First-principles data

Within GGA-PBEsol, trigonal BaSi₂ (P3̄m1) (+1.5% biaxial strain in the (10-10) plane, other dimensions held) (remark: without LO-TO splitting) is found to have an ω_max(Γ) of 401 cm⁻¹. In the lab, BaSi2 (orthorhombic, Pnma) shows a highest zone-centre phonon of 486 cm⁻¹ (film, Raman microscopy). Within r²SCAN, Tl2HgSiSe4 (I-42m) (+1.2% shear strain between [110] and [001]) (remark: without LO-TO splitting) is found to have an ω_max(Γ) of 395 cm⁻¹. Within GGA-PBEsol, PbSi₄C₂Ge₃ (Imm2) (remark: without LO-TO splitting) is found to have an ω_max(Γ) of 845 cm⁻¹. Co₂B (I4/mcm) (-0.8% biaxial strain in the (001) plane) was studied in MACE-MPA-0 (machine-learned potential) (remark: without LO-TO splitting), where its ω_max(Γ) equals 521 cm⁻¹. Within r²SCAN, Zr₃MgN (Pmmm) (-1.2% uniaxial strain along [100]) (remark: without LO-TO splitting) is found to have an ω_max(Γ) of 577 cm⁻¹. Within GGA-PBEsol, PbVO₂ (R3̄m) (+1% uniaxial strain along [1-100]) (remark: without LO-TO splitting) is found to have an ω_max(Γ) of 485 cm⁻¹. bcc SF₆ was studied in r2SCAN+D3(BJ) (remark: without LO-TO splitting), where its ω_max(Γ) equals 873 cm⁻¹. AlGa₂N₂P (Imm2) (+1.5% biaxial strain in the (100) plane) was studied in r²SCAN (remark: without LO-TO splitting), where its ω_max(Γ) equals 630 cm⁻¹. Within HSE, Sn₃Pb₃SeS₅ (Cm) (-0.75% biaxial strain in the (100) plane) (remark: without LO-TO splitting) is found to have an ω_max(Γ) of 240 cm⁻¹. Rh₄TiAg₃ (P4/mmm) was studied in PET-OMAD-S (machine-learned potential) (remark: without LO-TO splitting), where its ω_max(Γ) equals 236 cm⁻¹. ordered Cd₀.₄Hg₀.₄Zn₀.₂Se (Cm) (+0.75% biaxial strain in the (001) plane) was studied in Stillinger-Weber (force field) (remark: without LO-TO splitting), where its ω_max(Γ) equals 300 cm⁻¹. Cu₄Cd (I4/m) was studied in HSE (remark: without LO-TO splitting), where its ω_max(Γ) equals 188 cm⁻¹. ScPd5As (P4/mmm) was studied in GGA-PBEsol (remark: without LO-TO splitting), where its ω_max(Γ) equals 250 cm⁻¹. Ga₂CuLiSe₂S₂ (C2) (-1.2% biaxial strain in the (010) plane) was studied in r²SCAN (remark: without LO-TO splitting), where its ω_max(Γ) equals 412 cm⁻¹. Within PBEsol+D3(BJ), MgCaAsCl (R3̄m) (remark: doubtful: it relaxed to a cell whose proportions differ from the given one's by over 8%; without LO-TO splitting) is found to have an ω_max(Γ) of 304 cm⁻¹. PtNiCuAl3 (P3m1) was studied in GGA-PBEsol (remark: without LO-TO splitting), where its ω_max(Γ) equals 333 cm⁻¹.